Calculated properties

GaAl3N4 (Pmn21), (100) surface, 7.8 Å film | GGA-PBEsol | average nearest-neighbor distance: 1.849 Å | distance between the top and bottom atomic planes of the slab: 6.398 Å | minimum nearest-neighbour distance: 1.790 Å
mitrofanovite Pt3Te4 (R-3m) | GGA-PBE | volume per atom: 24.7 A^3/atom [lab value: volume = 23.21 Å³/atom (diffraction)]
β-Ge3N4 | LDA | volume per atom: 12.3 A^3/atom
Ga (Cmce), (010) face, t_film = 7.6 Å | GGA-PBEsol | average nearest-neighbor distance: 2.628 Å | distance between the top and bottom atomic planes of the slab: 5.441 Å | minimum nearest-neighbour distance: 2.569 Å
β-GaN, (110) face, t_film = 4.9 Å | GGA-PBEsol | IP: 5.63 eV [lab value: GaN (P63mc): ionisation energy = 7.5 eV (p-type; sum of electron affinity and band gap)]
ordered Ga0.5Al0.5 (Aem2) | GGA-PBE | volume per atom: 20.0 A^3/atom
α-TeO2, neutral interstitial H (H_{i}), 24-atom supercell, O-rich conditions | MACE-MPA-0+D3(BJ) (machine-learned potential) | E_f: -0.33 eV
ordered Hf0.5Zr0.5Se3 (Pm), ultrathin sheet, layer count 2 | PBE+D3(BJ) (remark: doubtful) | N(E) within ~0.2 eV of EF: 0.127 states/eV per atom
rock-salt ZrN (Fm-3m), C substituting for N, 1 in 16 | GGA-PBEsol | N(E) within ~0.4 eV of EF: 0.319 states/eV per atom
MoGaSi (P3_212), (0001) face, t_film = 11.0 Å | RPBE | N(E) within ~0.2 eV of EF: 0.670 states/eV per atom
Se (P3_121) | MACE-MPA-0+D3(BJ) (machine-learned potential) (remark: doubtful: it relaxed to a cell whose proportions differ from the given one's by over 8%) | volume per atom: 28.7 A^3/atom [lab value: volume = 27.10 Å³/atom (diffraction)]
HfO2 (P-3m1), ultrathin sheet, layer count 3 | PBE+D3(BJ) | cleaving energy: 0.36 J/m^2
HoScSb2 (R-3m) | MACE-MPA-0 (machine-learned potential) | G_VRH: 39.30 GPa | polycrystalline Young's modulus (Hill): 97.75 GPa | C11: 113.7 GPa | C12: 32.13 GPa | C13: 44.97 GPa | C33: 100.2 GPa
MnCoAl2 (P4/mmm) | GGA-PBEsol | N(E) within ~0.2 eV of EF: 0.470 states/eV per atom | mean Fermi speed: 3.628 10⁵ m/s | near-EF spin polarization: -3.20 % | largest local magnetic moment (spin contribution): 2.111 Bohr magnetons
rock-salt NaI, (110) face, t_film = 4.5 Å | vdW-DF-cx | IP: 5.87 eV [lab value: NaI (Fm-3m): ionisation energy = 7.3 eV (photoemission threshold)]
α-Ti, (11-20) face, t_film = 8.7 Å | GGA-PBE | work function Φ: 3.22 eV [lab value: Ti (P63/mmc): work function = 4.1 eV (photoelectric)]
Zn6S5Se (P3m1), As at the S position (AsS) (site 5 of 5), substitution level 1/20 | r²SCAN (remark: doubtful: the moment doesn't fit the electron count, so bands are partly filled on this k-mesh) | total magnetic moment per cell: 0.778 Bohr magnetons | largest local magnetic moment (spin contribution): 0.228 Bohr magnetons
Sb4AsTe4Br (Cm), ultrathin sheet, layer count 1 | MACE-MPA-0+D3(BJ) (machine-learned potential) | formation energy: -0.09 eV atom⁻¹
Hf3Zr2Sn (Pmm2) | GGA-PBEsol | N(E) within ~0.4 eV of EF: 0.941 states/eV per atom
Zr2Ga (I4/mcm), (101) surface, 8.4 Å film | MACE-MPA-0 (machine-learned potential) | specific surface energy: 1.62 J/m^2
ordered In0.8Al0.2As (R3m), (11-20) face, t_film = 6.4 Å | GGA-PBEsol | electron affinity (EA): 4.65 eV
TiCrSe2 (P-3m1), (11-20) face, t_film = 3.6 Å | GGA-PBEsol | magnetic moment: 0.93 μ_B/atom
TaMo3S6Se2 (Pm) | GFN1-xTB (tight binding) (remark: doubtful: the average over energy may be far from the value at the Fermi level itself, and can even change the other way) | N(E) within ~0.4 eV of EF: 0.275 states/eV per atom
NaBiTe2 (R3m), Mg at the Na position (MgNa), 12.5% Mg-doped | SCAN | calculated largest energy gap near the Fermi level: 0.730 eV | calculated gap between the highest occupied and lowest unoccupied levels: 0.000 eV
TaS2, Se substituting for S in a sheet, 1 in 24 | rev-vdW-DF2 | N(E) within ~0.4 eV of EF: 0.456 states/eV per atom
ordered InP0.5As0.5 (R-3m), (11-20) face, t_film = 5.9 Å | GGA-PBEsol | specific surface energy: 0.81 J/m^2
Cd3F2BrCl3 (Fmm2) | GGA-PBEsol | ω_max(Γ) of the simulation cell: 483.6 cm-1
LiCu3Al4O8 (C2), Ge at the Al position (GeAl) (site 1 of 3), substitution level 1/8 | GGA-PBEsol | calculated largest energy gap near the Fermi level: 0.745 eV | calculated gap between the highest occupied and lowest unoccupied levels: 0.000 eV
GdLaO3 (P3m1), (11-20) face, t_film = 3.8 Å | GGA-PBEsol | average nearest-neighbor distance: 2.174 Å | distance between the top and bottom atomic planes of the slab: 2.300 Å | minimum nearest-neighbour distance: 2.135 Å
PdNi2 (P-3m1) | LDA | N(E) within ~0.4 eV of EF: 1.530 states/eV per atom | near-EF spin polarization: -61.76 % | largest local magnetic moment (spin contribution): 0.731 Bohr magnetons
InP, (110) face, t_film = 6.2 Å | GGA-PBEsol | IP: 5.21 eV [lab value: ionisation energy = 5.69 eV ((110) face, photothreshold)]
rhombohedral BiFeO3 (R3c) | GGA-PBE (remark: doubtful) | calculated largest energy gap near the Fermi level: 1.054 eV | calculated gap between the highest occupied and lowest unoccupied levels: 1.054 eV